First-principles data

compound; symmetry; system; observed; functional; remark; formation enthalpy [eV/atom]
titanium(IV) sulfide; P-3m1; two-dimensional structure, 1L; -; r2SCAN+rVV10; -; -1.53
CoNiGe2; Pmn21; -; -; SevenNet-0 (machine-learned potential); -; -0.29
ordered In0.5Ga0.5P0.5Sb0.5; Cm; -; -; PBE; doubtful: it includes the strain energy of another functional's geometry; -0.14
ordered In0.5Ga0.5P; Cm; -; -; PET-MAD-S 1.6 (machine-learned potential); -; -0.30
Sr4Se3S; Pm-3m; -; -; PBEsol; doubtful: it includes the strain energy of another functional's geometry; -2.09
Li2FeNi3O8; R-3m; -; -; PBE; doubtful; -1.31
ordered In0.8Ga0.2Sb0.6As0.4; Cm; -; -; PBE; doubtful: it includes the strain energy of another functional's geometry; -0.15
zinc-blende cadmium telluride; F-43m; -; formation enthalpy = -102 kJ/mol (293 K); SCAN; doubtful: it includes the strain energy of another functional's geometry; -0.48
Ge2PBr; Pmn21; two-dimensional structure, 1L; -; PBE; doubtful: it includes the strain energy of another functional's geometry; -0.23
C14 Mg2Y; P63/mmc; -; formation enthalpy = -42.61 kJ/mol (calorimetry); PBEsol; -; -0.08
LaYTa2O8; P2; -; -; WC; doubtful: it includes the strain energy of another functional's geometry; -3.30
BiSbI6; R3; -; -; PET-MAD-S 1.6+D3(BJ) (machine-learned potential); -; -0.73
KFe2S3; Cmcm; -; -; r²SCAN; doubtful; -0.64
InAl2P3; Imm2; -; -; PBEsol; -; -0.46
Cs6CuAgO2; P-6m2; -; -; MACE-MPA-0 (machine-learned potential); -; -0.56
ordered InBr0.5I0.5; Amm2; -; -; r²SCAN; doubtful: it includes the strain energy of another functional's geometry; -0.73